DFT results

Task: estimate the HSE06 hybrid DFT result for Al₂NP [P4̄m2] (remark: doubtful: it includes the strain energy of another functional's geometry).
Answer: formation energy -0.8 eV per atom

Q: What does r2SCAN meta-GGA give for PtLi₅ [P6̄2m]?
A: The formation energy is -0.3 eV per atom.

Q: What does MS-PBEl give for SrAg2Sn3 [P6/mmm]?
A: The formation energy is -0.3 eV per atom.

Task: estimate the DFT (PBEsol) result for Sc₃K₃Te₅Se [Cm].
Answer: formation energy -1.3 eV per atom

Task: estimate the DFT (PBEsol) result for Sc₂CsRbS₄ [P6̄m2].
Answer: formation energy -1.8 eV per atom

Q: What does DFT (PBEsol) give for Sc2SnSe3S [Cm]?
A: The formation energy is -1.4 eV per atom.

Q: What does PET-OMat-S (machine-learned potential) give for Pt₂TiGe₃ [Pm]?
A: The formation energy is -0.4 eV per atom.

Task: estimate the MACE-MPA-0 (machine-learned potential) result for Ga₃PdBa [I4mm].
Answer: formation energy -0.6 eV per atom

Task: estimate the HSE06 hybrid DFT result for Cu₃AuLi₂ [P4/mmm].
Answer: formation energy -0.1 eV per atom

Task: estimate the DFT (PBEsol) result for ZnNiCoSi [F4̄3m].
Answer: formation energy -0.4 eV per atom

Task: estimate the DFT (PBEsol) result for Cu₃ScLuLa [I4/mmm].
Answer: formation energy -0.2 eV per atom

Task: estimate the revTPSS result for NbTaLu₂Se₈ [P2] (remark: doubtful: it includes the strain energy of another functional's geometry).
Answer: formation energy -1.1 eV per atom

Task: estimate the mBEEF result for Zn₄Pt₂Ba [I4/mmm].
Answer: formation energy -0.4 eV per atom

Task: estimate the r2SCAN meta-GGA result for LaBa₂SbO₆ [C2/m].
Answer: formation energy -2.9 eV per atom

Task: estimate the DFT-LDA result for AuRh₂Co [I4̄m2] (remark: doubtful: it includes the strain energy of another functional's geometry).
Answer: formation energy 0.3 eV per atom

Q: What does HSE06 hybrid DFT give for Cu₃AuNi₂ [P4/mmm]?
A: The formation energy is 0.1 eV per atom.

Task: estimate the DFT-LDA result for Au₅Cr [Cmmm] (remark: doubtful: it includes the strain energy of another functional's geometry).
Answer: formation energy 0.1 eV per atom

Task: estimate the HSE06 hybrid DFT result for InAl₃AsBi₃ [Amm2].
Answer: formation energy -0.1 eV per atom

Task: estimate the vdW-DF3-opt1 result for RuPtGa2 [P4/mmm].
Answer: formation energy -0.5 eV per atom

Q: What does BEEF-vdW give for AlIrHfSr [F4̄3m]?
A: The formation energy is -0.1 eV per atom.

Task: estimate the DFT-LDA result for AlCu₂Ag [P6̄m2].
Answer: formation energy 0.0 eV per atom

Task: estimate the DFT-LDA result for Ba3GeO [Imma] (remark: doubtful: it includes the strain energy of another functional's geometry).
Answer: formation energy -1.5 eV per atom

Task: estimate the HSE06 hybrid DFT result for NiCuAl2 [P4/mmm].
Answer: formation energy -0.5 eV per atom

Task: estimate the RPA@r²SCAN result for Ni₂MgSb [Fm3̄m].
Answer: formation energy -0.3 eV per atom

Q: What does DFT-LDA give for Na2PdS2 [Cmc21] (remark: doubtful: it includes the strain energy of another functional's geometry)?
A: The formation energy is -0.9 eV per atom.

Task: estimate the DFT (PBEsol) result for rhombohedral AlBiO₃ [R3c].
Answer: formation energy -2.2 eV per atom

Q: What does DFT-LDA give for PtIr₃Ge₄ [P4/mmm] (remark: doubtful: it includes the strain energy of another functional's geometry)?
A: The formation energy is 0.0 eV per atom.

Q: What does PET-OMAD-S (machine-learned potential) give for Sn₂Y₄N [I4/mmm]?
A: The formation energy is -1.1 eV per atom.

Task: estimate the MS2 result for La₆As₂PSb₃ [C2/m] (remark: doubtful: it includes the strain energy of another functional's geometry).
Answer: formation energy -1.5 eV per atom

Task: estimate the DFT-LDA result for CdSbI [P2₁/m].
Answer: formation energy -0.4 eV per atom

Q: What does PET-MAD-S 1.6 (machine-learned potential) give for Al₃Zr₂ [P4/m]?
A: The formation energy is -0.5 eV per atom.
Experimentally, Al3Zr2 (Fdd2) has a formation enthalpy of -270 kJ/mol, or -0.57 eV/atom (Knudsen effusion).

Q: What does DFT (PBEsol) give for Fr2MgH4 [I4/mmm]?
A: The formation energy is -0.2 eV per atom.